MS1 predicts that BiSb3O8 (space group C2) (+3% biaxial strain in the (001) plane) has a computed band gap Eg of 2.4 eV.
r2SCAN+D3(BJ) predicts that SrZnO₂ (space group R3̄m, No. 166) (at a pressure of 12 GPa) has a computed band gap Eg of 3.1 eV. When SrZnO2 (Pnma) is measured, the band gap is 3.95 eV (nanostructure, optical absorption edge).
HSEsol gives PbSi₂ (space group P2/m, No. 10) (in the unit cell of SnSi₂) a computed band gap Eg of 0.0 eV.
DD-PBE0+SOC gives BaS₃ (space group Aea2, No. 41) (uniaxial strain ∥ [010]: +1.2%) a computed band gap Eg of 2.7 eV. Experimentally, BaS3 (P-421m) has a band gap of 2.51 eV (nanostructure, diffuse reflectance).
GFN1-xTB (tight binding) predicts that 1T-TiS₂ (strained +2.4% in shear between [11̄00] and [112̄0]) has a computed band gap Eg of 0.0 eV. In experiments on unstrained TiS2 (C6 (CdI2 type), P-3m1), the optical gap is 0.7 eV (298 K, near-stoichiometric, slightly Ti-rich).
HSE06 hybrid DFT gives Pb4S3Te (space group R3m) a computed band gap Eg of 1.6 eV.
r2SCAN meta-GGA predicts that SrAu₂Si₂ (space group I4/mmm, No. 139) has a computed band gap Eg of 0.0 eV.
DD-r2SCANH predicts that In₂GaAl₂N₅ (space group R3m, No. 160) (uniaxial strain ∥ [11̄00]: -1%) has a computed band gap Eg of 2.3 eV.
HSE06 hybrid DFT gives BaPbF₂Br₂ (space group P4mm, No. 99) a computed band gap Eg of 4.4 eV.
HSE06 hybrid DFT gives AgIn₃As₂S₂ (space group P4̄m2, No. 115) a computed band gap Eg of 0.7 eV.
DFT (PBEsol) predicts that K₂BiO₃F (space group I4mm, No. 107) (in the unit cell of K₂NbO₃F) has a computed band gap Eg of 0.2 eV.
HSE06 hybrid DFT predicts that NbPd2 (space group Immm) (at 2 GPa) has a computed band gap Eg of 0.0 eV.
SCAN0 predicts that CdInPSe (space group R3m) has a computed band gap Eg of 2.1 eV.
r2SCAN+SOC predicts that MoN (space group P6₃/mmc, No. 194) (under biaxial strain of -2.4% in the (112̄0) plane) has a computed band gap Eg of 0.0 eV. When unstrained MoN (hexagonal, ordered, P63mc) is measured, the band gap is 0 eV (a metal, no gap).
HISS gives In₂Al₂PAs₃ (space group R3m, No. 160) a computed band gap Eg of 1.6 eV.
HSE06 hybrid DFT predicts that Mg2STe (space group R3m) has a computed band gap Eg of 2.3 eV.
GW (G₀W₀@r2SCAN) predicts that Cd₄ZnTe₅ (space group Imm2, No. 44) has a computed band gap Eg of 1.7 eV. Experiment gives Cd0.8Zn0.2Te (alloy, F-43m) an optical gap of 1.57 eV (300 K, transmission cut-on energy, optical transmission).
HSE06 hybrid DFT gives In₃N₂As (space group P6₃mc, No. 186) a computed band gap Eg of 0.0 eV.
HSE06 hybrid DFT gives B₄PAsSb₂ (space group I4̄2m, No. 121) a computed band gap Eg of 1.3 eV.
HSE06 hybrid DFT predicts that SC16 GaAs (uniaxial strain ∥ [001]: +3%) has a computed band gap Eg of 0.0 eV. When unstrained GaAs (zincblende, F-43m) is measured, the band gap is 1.43 eV.
PBE0 predicts that Pb₅S₄Te (space group R3̄m, No. 166) has a computed band gap Eg of 1.5 eV.
HSE06 hybrid DFT predicts that Cd3ZnS3Te (space group Pm) (-0.5% biaxial strain in the (010) plane) has a computed band gap Eg of 1.7 eV.
optB88-vdW gives Si₃GeS₆Se₂ (space group P1, No. 1) a computed band gap Eg of 1.5 eV.
r2SCAN meta-GGA gives MoAu3 (space group P63/mmc) a computed band gap Eg of 0.0 eV.